Measurements on BP (F-43m) find a smallest direct gap of 4.25 eV (film, photo- and electroreflectance). BP [P-6m2] was studied in DFT (r2SCAN), where its calculated lowest direct bandgap equals 0.987 eV.
Zr2HfN3 [P-3m1] was studied in SevenNet-l3i5 (machine-learned potential), where its E_f equals -1.8 eV atom⁻¹.
In the lab, Ag (Fm-3m) shows a bulk modulus of 101 GPa. 2H-Ag was studied in MACE-MPA-0 (machine-learned potential), where its bulk modulus B0 equals 80 GPa.
Experiment gives Mg2SiO4 (forsterite, Pnma) a band gap of 8.4 eV (single crystal). Mg2SiO4 [Fd-3m] was studied in WC, where its calculated VBM–CBM gap equals 4.9 eV.
A 2D sheet of ScGe2SbS5 was studied in DFT (r2SCAN), where its directionally averaged hole effective mass (harmonic mean) equals 0.514 m_e.
Bi3LaO8 [Cm] ((100) plane strained biaxially by +3%) was studied in DFT (r2SCAN), where its lattice constant a equals 15.13 Å, its b lattice parameter equals 4.267 Å, its c-axis lattice parameter equals 5.778 Å, its ρ_calc equals 7.959 g/cm³, its average nearest-neighbour interatomic distance equals 2.139 Å and its minimum first-shell coordination distance d_min of La equals 2.427 Å.
Within PET-OMAD-S (machine-learned potential), NaCdP [P63mc] (remark: without LO-TO splitting) is found to have a maximum zone-center phonon frequency (no LO-TO splitting) of 271 cm-1.
Al3P2As [Imm2] was studied in DFT-PBE, where its calculated VBM–CBM gap equals 1.5 eV.
Within DFT (r2SCAN), a 2D sheet of TaFeSe4 (+2.4% uniaxial strain along the shortest lattice vector) is found to have an average DOS within approximately ±0.2 eV of the Fermi level of 0.247 states/eV per atom, a strain energy Es of 5.439 meV atom⁻¹ and a uniaxial membrane stress (negative in compression) of 2.194 N/m.
Within DFT (r2SCAN), Ge3Si [P-6m2] (+3% uniaxial strain along [0001], other dimensions held) is found to have a strain energy Es of 10.02 meV atom⁻¹ and a uniaxial stress (tension positive) of 4.995 GPa.
A 2D sheet of Sc3BiSe2Te4 was studied in hybrid DFT (HSE06) (remark: doubtful), where its ionisation energy equals 6.2 eV.
Ge2SbGaS5 [P3m1] was studied in DFT-PBEsol (remark: doubtful: it includes the strain energy of another functional's geometry), where its E_f equals -0.4 eV atom⁻¹.